DFT results

PBEsol run on LaLi2Te4Y (P2/m, No. 10) finished: calculated minimum direct energy gap = 0.828 eV
r2SCAN run on BaB2ZrS3O3 (P1) finished: ε_s = 11.6
SevenNet-l3i5 (machine-learned potential) run on Cr6N2PdPt (Fm-3m, No. 225), [001]–[110] shear strain: +6.75% finished: strain energy = 9.053 meV per atom, stress in shear = 3.789 GPa
PBEsol run on ordered Zn0.5Cd0.25Hg0.25S0.75Se0.25 (Pm, No. 6) finished: conduction-band effective mass = 0.08 m_0
PBEsol run on TaNbIn (I4mm) finished: lowest optical phonon frequency at Γ (imaginary shown as negative) = 144.8 cm-1, 300 K lattice-scattering resistivity in the basal plane = 20.54 μΩ·cm, phonon-limited electrical resistivity ρ_c at 300 K = 88.00 μΩ·cm, electron-phonon coupling parameter = 0.396, 300 K electron mean free path = 4.795 nm
HSE06 run on ordered Hg0.4Cd0.6S0.8Se0.2 (R3m, No. 160), (0001) biaxial strain, ε_∥ = +3%, ε_⊥ = 0 finished: calculated minimum direct energy gap = 0.696 eV, strain energy = 18.30 meV per atom, half-trace of the in-plane stress tensor (compression negative) = 3.481 GPa
r2SCAN run on Al5As3Sb2 (Imm2), +3% biaxial strain in the (001) plane finished: calculated band-gap energy = 1.11 eV
vdW-DF2 run on Ca2CuInP2 (P-6m2, No. 187) (remark: doubtful: it relaxed to a cell whose proportions differ from the given one's by over 8%) finished: lowest optical phonon frequency at Γ (imaginary shown as negative) = -135.6 cm-1
optB88-vdW run on chalcopyrite AgAlTe2 finished: volume = 32.0 A^3/atom; vs expt.: volume = 29.31 Å³/atom (diffraction)
rev-vdW-DF2 run on MgZnCdSeTe2 (C2) finished: volume = 30.2 A^3/atom
sX-LDA run on BiInO2Y6 (Fm-3m, No. 225) finished: calculated band-gap energy = 0.00 eV
r2SCAN run on LuMoN3 (Ama2) finished: lowest optical phonon frequency at Γ (imaginary shown as negative) = 74.93 cm-1